Simulation summary

With PBEsol, we obtain for In2AlP2As (No. 119) a harmonic average of the effective mass of holes over crystal directions of 0.158 m₀, a GH of 33.41 GPa, a Young's modulus E in the Hill approximation of 86.29 GPa, a C11 of 122.4 GPa and a C12 of 32.46 GPa. Calculations on CsO3Cl (R3m) with WC yield a harmonic average of the effective mass of holes over crystal directions of 2.574 m₀. With PBE, we obtain for zinc-blende AlAs (+2% (111) biaxial strain) a harmonic average of the effective mass of holes over crystal directions of 0.223 m₀, a strain energy of 8.649 meV per atom and a mean biaxial stress (tension positive) of 2.842 GPa. With AM05+U, we obtain for ordered Mg0.5Zn0.5O (No. 123) a harmonic average of the effective mass of holes over crystal directions of 0.798 m₀. With PBEsol, we obtain for rock-salt PbSe (Fm-3m) (+4.5% uniaxial strain along [001], other dimensions held) (remark: doubtful: the gap is so narrow that the bands may be inverted) a harmonic average of the effective mass of holes over crystal directions of 0.109 m₀. Experimentally, unstrained PbSe (halite, Fm-3m) has a hole mass of 0.34 m_e. Calculations on wurtzite ZnS (No. 186) ([0001] axis strained uniaxially by -1%) with vdW-DF yield a harmonic average of the effective mass of holes over crystal directions of 0.421 m₀, a strain energy of 0.572 meV per atom and a uniaxial stress (tension positive) of -0.786 GPa. In the lab, unstrained ZnS (P63mc) shows a hole mass of 1.4 m_e (along c, top). With PBEsol, we obtain for wurtzite CdSe (4 GPa) a harmonic average of the effective mass of holes over crystal directions of 0.182 m₀, a GH of 11.54 GPa, a Young's modulus E in the Hill approximation of 32.84 GPa, a C11 of 85.76 GPa and a C12 of 66.07 GPa. Measurements on CdSe (P63mc) at ambient pressure find a hole mass of 0.6 m_e, a shear modulus of 15 GPa (polycrystal, 298 K), a Young's modulus of 50 GPa and a C11 of 74.1 GPa. Measurements on CdSe (hexagonal, P63mc) at ambient pressure find a C12 of 45.16 GPa (single crystal, 298 K). Calculations on c-BAs (ε_biax = +3% in the (001) plane, all other strains zero) with revPBE yield a harmonic average of the effective mass of holes over crystal directions of 0.217 m₀. With LDA+SOC, we obtain for ordered Ga0.5Al0.5P (No. 115) (+2% (001) biaxial strain) a harmonic average of the effective mass of holes over crystal directions of 0.285 m₀. With rSCAN, we obtain for 2H-Si a harmonic average of the effective mass of holes over crystal directions of 0.250 m₀. When Si (Fd-3m) is measured, the hole mass is 0.49 m_e (300 K). With PBEsol, we obtain for MgO (Fm-3m) a harmonic average of the effective mass of holes over crystal directions of 0.842 m₀, a GH of 124.9 GPa, a Young's modulus E in the Hill approximation of 296.4 GPa, a C11 of 291.9 GPa and a C12 of 90.32 GPa. Experiment gives MgO (Fm-3m) a shear modulus of 130.8 GPa, a Young's modulus of 310 GPa (ceramic, 298 K), a C11 of 291 GPa (single crystal) and a C12 of 95 GPa (cubic, single crystal, 298 K). With PBEsol, we obtain for O3-NaCoO2 (+0.5% (0001) biaxial strain) (remark: doubtful) a harmonic average of the effective mass of holes over crystal directions of 4.835 m₀.